First-principles data

Q: What does DFT-PBEsol give for Cd3 Se1 Te2 (P3m1) (-1% [0001] uniaxial strain)?
A: The E(ε) − E(0) is 0.564 meV per atom and the uniaxial normal stress (compression negative) is -0.550 GPa.

Q: What does Stillinger-Weber (force field) give for hexagonal CdTe (P6_3mc) (-0.8% (0001) biaxial strain) (remark: without LO-TO splitting)?
A: The maximum zone-center phonon frequency (no LO-TO splitting) is 171 cm⁻¹.
In the lab, unstrained CdTe (F-43m) shows a highest zone-centre phonon of 141 cm⁻¹ (Raman scattering).

Task: estimate the DFT (LDA) result for H1 I1 Ni1 (P6_3/mmc).
Answer: formation energy -0.15 eV per atom

Q: What does DFT-PBE give for Cu1 Li1 Mn2 O4 (P-1) (-3.6% biaxial strain parallel to (001), zero out-of-plane strain)?
A: The highest spin moment of any atom is 3.615 μB, the E(ε) − E(0) is 23.74 meV per atom and the mean biaxial stress (tension positive) is -9.110 GPa.

Q: What does WC give for Ba1 O6 Ru2 Sr1 (P4/mmm) (-4.5% biaxial strain parallel to (001), zero out-of-plane strain)?
A: The density of states within about 0.2 eV of the Fermi energy is 0.657 states/eV per atom.

Q: What does SevenNet-l3i5 (machine-learned potential) give for Ni1 Ru1 Si2 (P4/mmm)?
A: The shear modulus (VRH average) is 51.42 GPa, the polycrystalline Young's modulus (Hill) is 144.3 GPa, the second-order elastic constant C11 is 306.5 GPa, the second-order elastic constant C12 is 230.8 GPa, the second-order elastic constant C13 is 217.9 GPa and the second-order elastic constant C33 is 301.5 GPa.

Task: estimate the PBE+D3 result for Hg1 Mg1 Te3 Zn1 (P3m1) (remark: doubtful: it includes the strain energy of another functional's geometry).
Answer: formation energy -0.42 eV per atom

Task: estimate the DFT-PBE result for C15 YFe2 (-4.5% (111) biaxial strain) (remark: doubtful).
Answer: E(ε) − E(0) 40.87 meV per atom

Q: What does SCAN give for L12 NiPt3 (-3.6% (110) biaxial strain)?
A: The computed band-gap energy is 0.00 eV.

Task: estimate the GFN1-xTB (tight binding) result for Ti2GaS4 (Fd-3m) (at 9 GPa).
Answer: computed band-gap energy 0.00 eV

Task: estimate the DFT-PBEsol result for NaCoF4 (Cmmm).
Answer: d_max from F to its first coordination shell 2.007 Å

Q: What does DFT (r2SCAN) give for Cr1 Li1 S2 (P-3m1) (remark: not the ground state)?
A: The highest spin moment of any atom is 2.835 μB.
In experiments on it, the ordered moment is 2.26 μB (for Cr, by neutron scattering).

Q: What does Stillinger-Weber (force field) give for Hg1 S3 Se1 Zn3 (Pm)?
A: The min. optical phonon freq. at Γ (imag. as negative) is 68.70 cm⁻¹.

Q: What does PET-OMat-S (machine-learned potential) give for matlockite-type NdOCl (+0.5% [100] uniaxial strain)?
A: The V/N is 18.9 Å^3/atom.
Experimentally, unstrained NdOCl (P4/nmm) has a volume of 18.25 Å³/atom (diffraction).

Q: What does RPBE give for Hf1 O1 Si1 (P4/nmm) (remark: doubtful)?
A: The density of states within about 0.2 eV of the Fermi energy is 0.157 states/eV per atom.

Q: What does rev-vdW-DF2 give for S1 Ta1 Te3 W1 (P3m1) (external pressure of 6 GPa)?
A: The ΔV/V0 is -10.29 %.